DFT results

Cd3P2 in P-3m1; PET-MAD-S 1.6 (machine-learned potential); elastic modulus C11 84.39 GPa; elastic modulus C12 74.33 GPa; elastic modulus C13 43.11 GPa; elastic modulus C33 95.08 GPa; elastic modulus C44 0.54 GPa
ZnSnN2 (zinc tin nitride) in R-3m; DFT-PBEsol (remark: doubtful: the cell is unstable against strain in DFT); elastic modulus C11 368.3 GPa; elastic modulus C12 120.8 GPa; elastic modulus C13 85.33 GPa; elastic modulus C33 332.4 GPa; elastic modulus C44 14.44 GPa
SiTiV in F-43m; DFT-PBEsol (remark: doubtful: the cell is unstable against strain in DFT); elastic modulus C11 79.75 GPa; elastic modulus C12 113.1 GPa; elastic modulus C44 2.74 GPa
cubic chromium mononitride; DFT-PBEsol (remark: not the ground state); elastic modulus C11 410.7 GPa; elastic modulus C12 107.7 GPa; elastic modulus C44 63.26 GPa; Hill-averaged Poisson ratio 0.311; aggregate compressional wave velocity VP 7.161 km/s; vt (polycrystal) 3.754 km/s; vs lab value: CrN (Fm-3m): C11 = 540 GPa (film, X-ray diffraction strain analysis of a polycrystalline coating), Poisson's ratio = 0.22 (film)
AgAuCuSn in F-43m; MACE-MPA-0 (machine-learned potential); elastic modulus C11 78.25 GPa; elastic modulus C12 94.28 GPa; elastic modulus C44 16.52 GPa
β-titanium; RPBE (remark: doubtful: the cell is unstable against strain in DFT); elastic modulus C11 86.06 GPa; elastic modulus C12 110.2 GPa; elastic modulus C44 42.46 GPa
Ag2H4Pd in I4/mmm; PET-OMAD-S (machine-learned potential) (remark: doubtful: the cell is unstable against strain in DFT); elastic modulus C11 145.2 GPa; elastic modulus C12 37.18 GPa; elastic modulus C13 72.10 GPa; elastic modulus C33 126.2 GPa; elastic modulus C44 -7.29 GPa
Co4GePb in P-6m2; SevenNet-0 (machine-learned potential); elastic modulus C11 -15.94 GPa; elastic modulus C12 307.9 GPa; elastic modulus C13 69.94 GPa; elastic modulus C33 225.2 GPa; elastic modulus C44 -16.58 GPa